First-principles data

formula & symmetry & case & functional & remark & result & experiment \\
\hline
IrNi & P4/mmm & - & LDA & - & density of states N(E) averaged over approximately E$_F$ ± 0.2 eV 1.068 states/eV per atom; ⟨v$_F$⟩ 4.166 10⁵ m/s & - \\
MoPt$_5$ & P-62m & - & PET-OMAD-S (machine-learned potential) & - & K$_0$ 275 GPa & - \\
BeZn$_3$Se$_4$ & Pm & - & PBEsol & - & static dielectric constant 9.5 & - \\
LaRu$_2$ & Fd-3m & on the lattice of LaCo2 & HSE06 & - & density of states N(E) averaged over approximately E$_F$ ± 0.2 eV 0.640 states/eV per atom & - \\
TaNb & Cmmm & - & PBEsol & without LO-TO splitting & highest phonon wavenumber at q = 0 (without LO–TO splitting) 167 cm-1 & - \\
Sr3CaZn2N3Cl3 & Cm & - & PET-MAD-S 1.6+D3(BJ) (machine-learned potential) & - & Voigt–Reuss–Hill shear modulus 30.08 GPa; Young's modulus (Voigt–Reuss–Hill average) 75.57 GPa; highest Γ-point phonon frequency of the simulation cell 460.8 cm-1; energy of mixing ΔE$_{mix}$ (reference states: SrCaNCl and SrZnNCl, both in space group R3m) -47.60 meV per atom; Poisson's ratio (Voigt–Reuss–Hill average) 0.256; polycrystalline longitudinal sound velocity 4.679 km s⁻¹ & - \\
PdRuF$_6$ & R-3 & +0.5% biaxial strain in the (0001) plane & HSE06 & - & maximum site-projected spin moment 1.720 μ_B & - \\
SrMg$_2$O$_3$ & Immm & - & G0W0+BSE & - & BSE refractive index at 589 nm 1.910 & - \\
Hf$_2$WN & Immm & - & r2SCAN & - & density of states N(E) averaged over approximately E$_F$ ± 0.2 eV 0.548 states/eV per atom; ⟨v$_F$⟩ 3.313 10⁵ m/s & - \\
MgZrZn & P4/nmm & +1.2% biaxial strain in the (001) plane & PET-MAD-S 1.6 (machine-learned potential) & doubtful: it relaxed to a cell whose proportions differ from the given one's by over 8% & elastic strain energy 1.321 meV per atom; mean in-plane stress (negative in compression) 0.884 GPa & - \\
SrGeNb$_2$O$_8$ & C2/m & -2% biaxial strain in the (001) plane & HSE06 & - & lowest zone-centre optic mode frequency (negative when imaginary) 57.48 cm-1 & - \\
CrGe (chromium monogermanide) & P2$_1$3 & +1.5% biaxial strain in the (001) plane, other dimensions held & r2SCAN & without LO-TO splitting & highest phonon wavenumber at q = 0 (without LO–TO splitting) 292 cm-1 & - \\
K$_2$CdGeO$_4$ & I-4 & - & vdW-DF-C09 & - & calculated E$_g$ (direct) 2.387 eV & - \\
Au$_3$Cu$_2$Sn & R32 & - & PBEsol & - & ρλ along the c-axis 10.63 10⁻¹⁶ Ω m² & - \\
TiCoS$_2$ & P-31m & - & r2SCAN & doubtful: the cell and its end members may not have kept one structure & energy of mixing ΔE$_{mix}$ (reference states: TiS and CoS, both in space group P63/mmc) -115.5 meV per atom & - \\
L21 Co$_2$FeAl & - & -3.6% uniaxial strain along [001], other dimensions held & r2SCAN & - & calculated bandgap energy 0.00 eV & - \\
tetragonal barium molybdate & - & - & SevenNet-0 (machine-learned potential) & - & volume 17.5 Å³/atom & volume = 16.67 Å³/atom (298 K, diffraction) \\
KAlSnO$_4$ & I-4 & - & SevenNet-0+D3(BJ) (machine-learned potential) & - & formation energy from the elements -2.15 eV per atom & - \\
HfZr$_2$Se$_3$Te$_3$ & P31m & - & HISS+SOC & doubtful: it includes the strain energy of another functional's geometry & energy of mixing ΔE$_{mix}$ (reference states: ZrSeTe and HfSeTe, both in space group P3m1) -0.070 meV per atom & - \\
GdCoGe3 & Fmm2 & - & HISS & - & magnetic moment 1.39 Bohr magnetons per atom & - \\
Li$_2$HgSnSeTe$_3$ & Cm & +2.4% uniaxial strain along [010], other dimensions held & DD-r²SCANH & - & calculated bandgap energy 1.32 eV & - \\
ZrRuNiGa & F-43m & - & BEEF-vdW & - & density of states N(E) averaged over approximately E$_F$ ± 0.2 eV 0.741 states/eV per atom; ⟨v$_F$⟩ 3.438 10⁵ m/s & - \\
CaYIr4 & F-43m & +3% biaxial strain in the (001) plane, other dimensions held & HSE06 & - & calculated bandgap energy 0.00 eV & - \\
WCo$_8$ & I4/mmm & - & PBEsol & - & elastic constant C$_{13}$ 210.7 GPa; elastic constant C$_{33}$ 360.5 GPa; elastic constant C$_{44}$ 180.5 GPa; maximum site-projected spin moment 1.280 μ_B; Poisson's ratio (Voigt–Reuss–Hill average) 0.290; polycrystalline longitudinal sound velocity 6.148 km s⁻¹ & - \\